First-principles data

monoclinic HgAg4Ge2S7 (No. 9) was studied in v2-sregTM, where its computed largest gap near EF equals 0.757 eV and its computed HOMO-LUMO gap equals 0.757 eV.

Within HSE, a neutral Sb monovacancy (site 3 of 4) in a sheet of ordered Sb2S0.5Te2.5 (20 atoms per supercell) (remark: doubtful: the moment doesn't fit the electron count, so bands are partly filled on this k-mesh) is found to have a computed largest gap near EF of 0.759 eV, a computed HOMO-LUMO gap of 0.000 eV, a total magnetic moment per cell of 1.5 Bohr magnetons and a maximum atom-resolved spin moment of 0.308 Bohr magnetons.

hexagonal ordered Ga0.75Al0.25Se0.75S0.25 (No. 186) was studied in r²SCAN, where its computed largest gap near EF equals 1.563 eV and its computed HOMO-LUMO gap equals 1.563 eV.

Within rVV10, m-GaTe is found to have a computed largest gap near EF of 0.439 eV and a computed HOMO-LUMO gap of 0.439 eV. In experiments on GaTe (C2/m), the band gap is 1.8 eV (0 K).

Within HSE, Sb substituting for Te (next to 2 Cd and 2 Zn) in Cd2Zn2SeTe3 (P-4m2) (1 in 12) is found to have a computed largest gap near EF of 1.163 eV and a computed HOMO-LUMO gap of 0.000 eV.

A neutral native O interstitial in tetragonal CuBa4NaC2O10 (No. 121) (36 atoms per supercell) was studied in GW (G0W0 from r²SCAN), where its computed largest gap near EF equals 3.562 eV and its computed HOMO-LUMO gap equals 3.562 eV.

Within HSE, a N atom occupying a P lattice site in tetragonal GaP (No. 136) (1 of 16 replaced) is found to have a computed largest gap near EF of 1.742 eV and a computed HOMO-LUMO gap of 1.742 eV. As measured, undoped GaP (zinc-blende, F-43m) has a band gap of 2.3 eV (indirect).

A S atom occupying a Br lattice site (site 2 of 3) in monoclinic K2TeBr6 (No. 14) (1 of 24 replaced) was studied in DSH, where its computed largest gap near EF equals 2.248 eV, its total magnetic moment per cell equals 1 Bohr magnetons and its maximum atom-resolved spin moment equals 0.251 Bohr magnetons. In experiments on undoped K2TeBr6 (P21/c), the optical gap is 2.17 eV (optical).